| Compound | Space group | Case | Method | Remark | Result | measured |
|---|---|---|---|---|---|---|
| GaAlAsSb | R3m | - | PBE | - | modulus of rigidity (Hill average) 33.83 GPa; Young's modulus E in the Hill approximation 84.09 GPa; C11 105.8 GPa; C12 32.06 GPa; C13 25.61 GPa | - |
| Ba2TaSnO6 | P4/mmm | +4.5% biaxial strain in the (001) plane, other dimensions held | PBEsol | doubtful: the k-mesh, or the interpolation on it, may be too coarse | minimum distance from O to its nearest neighbors 1.886 Å; longest O–neighbour distance in the first coordination sphere 2.278 Å | - |
| Bi1 Ge2 Sb3 Te8 | R3m | +1% biaxial (0001) strain at constant perpendicular cell length | PBE | - | calculated band-gap energy 0.00 eV | - |
| AgCuNiAl | F-43m | - | PBEsol | without LO-TO splitting | highest-frequency Γ mode without LO–TO splitting 292 cm-1 | - |
| K2 Nb1 O6 Ta1 | R3m | - | PW91 | - | conduction-band effective mass 0.59 m_0 | - |
| Ba1 Hf2 O6 Sr1 | Pmm2 | - | MACE-MPA-0 (machine-learned potential) | - | formation energy per atom -3.53 eV atom⁻¹ | - |
| Mo1 O6 Re1 | P4mm | - | PET-OMAD-S (machine-learned potential) | - | modulus of rigidity (Hill average) 110.0 GPa; Young's modulus E in the Hill approximation 283.3 GPa; C11 371.9 GPa; C12 239.0 GPa; C13 100.3 GPa; C33 396.4 GPa | - |
| barium carbonate | C2/m | - | PBE+D3 | doubtful: it includes the strain energy of another functional's geometry | formation energy per atom -2.30 eV atom⁻¹ | BaCO3 (witherite, Pnma): formation enthalpy = -1216.3 kJ/mol (298 K) |
| In3 Li1 O2 | R-3m | - | SevenNet-l3i5 (machine-learned potential) | doubtful: it relaxed to a cell whose proportions differ from the given one's by over 8%; without LO-TO splitting | highest-frequency Γ mode without LO–TO splitting 786 cm-1 | - |
| Ta5NbN6 | Imm2 | +1.6% biaxial strain in the (001) plane, other dimensions held | PET-OMat-S (machine-learned potential) | - | energy relative to the unstrained structure 13.35 meV/atom; mean in-plane stress σ_∥ (positive = tensile) 11.20 GPa | - |
| Ge3 O8 Si1 | C2 | - | r2SCAN | doubtful: it includes the strain energy of another functional's geometry | formation energy per atom -2.06 eV atom⁻¹ | - |
| YSc2InN4 | Cccm | - | PBE | doubtful: it includes the strain energy of another functional's geometry | total energy with respect to the I4/mmm-ordered phase -23.86 meV/atom | - |
| C1 O4 Sn1 | I-4 | ε_biax = +2.4% in the (001) plane | PBE0@PBE | - | calculated E_g (direct) 5.549 eV | - |
| Ge1 Si4 | Cm | - | PBE0@PBE | - | calculated band-gap energy 1.71 eV | Si0.8Ge0.2 (alloy, amorphous): optical gap = 1.62 eV (film, hydrogenated (a-Si1-xGex:H), glow discharge) |
| CuCd | Fd-3m | - | r2SCAN | - | calculated band-gap energy 0.00 eV | - |
| Hf2ZrTiO8 | Cm | -3% biaxial strain in the (010) plane | r2SCAN | - | unit cell dimension a 10.71 Å; cell parameter along the b axis 4.035 Å; length of lattice vector c 7.633 Å; density 6.715 g/cm3; mean nearest-neighbour distance 1.972 Å; minimum distance from Ti to its nearest neighbors 1.878 Å | - |
| Mo | Fm-3m | - | PBE | - | volume per atom 16.0 Å^3/atom | Mo (Im-3m): volume = 15.58 Å³/atom (diffraction) |
| Hg2 S1 Se1 | Cc | - | PBEsol | - | density 7.806 g/cm3; mean nearest-neighbour distance 2.579 Å; unit cell dimension a 8.513 Å; cell parameter along the b axis 14.73 Å; length of lattice vector c 8.149 Å; lattice angle β of the conventional cell 121.5 degrees | - |
| Co1 Cu1 Fe2 | I4/mmm | - | EAM (force field) | - | bulk elastic modulus 131 GPa | - |
| Ge1 S3 Se1 Sn1 | P1 | -1.5% strain along the [001] axis, no transverse cell relaxation | PBE | - | conduction-band effective mass 0.31 m_0 | - |
| Al1 Bi2 La1 O6 | R3 | under 7.5 GPa pressure | PET-OMat-S (machine-learned potential) | - | volume per atom 13.7 Å^3/atom | - |
| F1 Hg2 P1 | R3m | - | PBE | - | formation energy per atom -0.48 eV atom⁻¹ | - |
| wurtzite gallium phosphide | - | +1.5% biaxial (0001) strain at constant perpendicular cell length | HSE06@PBE | - | calculated E_g (direct) 1.891 eV | GaP (P63mc): band gap = 2.19 eV (nanostructure, film, 10 K, photoluminescence excitation) |
| Al2 Ni1 | Immm | - | RPBE | - | softest optical mode frequency at q = 0 (negative if unstable) 206.5 cm-1 | - |
| Hf1 N6 Ti5 | P-1 | ε_biax = -1.2% in the (100) plane | r2SCAN | - | unit cell dimension a 3.000 Å; cell parameter along the b axis 5.996 Å; length of lattice vector c 6.822 Å; density 7.147 g/cm3; mean nearest-neighbour distance 2.093 Å; minimum distance from Hf to its nearest neighbors 2.156 Å | - |
| Ge1 Pd3 Pt1 Si3 | Pm | - | PBE | - | formation energy per atom -0.54 eV atom⁻¹ | - |
| B1 silver chloride | - | +1.5% strain along the [110] axis, no transverse cell relaxation | rSCAN | - | conduction-band effective mass 0.28 m_0 | unstrained AgCl (Fm-3m): electron mass = 0.3988 m_e (cyclotron resonance) |
| strontium titanate | Amm2 | - | HSE03 | - | calculated E_g (direct) 3.720 eV | SrTiO3 (Pm-3m): smallest direct gap = 3.85 eV (spectroscopic ellipsometry at room temperature) |
| CuZr | Cm | +2% biaxial strain in the (100) plane | EAM (force field) | doubtful: it relaxed to a cell whose proportions differ from the given one's by over 8% | volume per atom 18.6 Å^3/atom | - |
| Co1 Ni1 Pd1 | P3m1 | ε_biax = -1.5% in the (11-20) plane | MACE-MPA-0 (machine-learned potential) | - | volume per atom 12.5 Å^3/atom | - |
| Y7GaN8 | P-6m2 | - | PET-OMAD-S (machine-learned potential) | without LO-TO splitting | highest-frequency Γ mode without LO–TO splitting 718 cm-1 | - |
| bcc tantalum | - | +1.5% biaxial (001) strain at constant perpendicular cell length | PBEsol | - | electronic DOS in a window of about ±0.2 eV centered on the Fermi energy 1.350 states/eV per atom; avg. Fermi velocity v_F 5.899 10⁵ m/s; mean in-plane stress σ_∥ (positive = tensile) 6.260 GPa | - |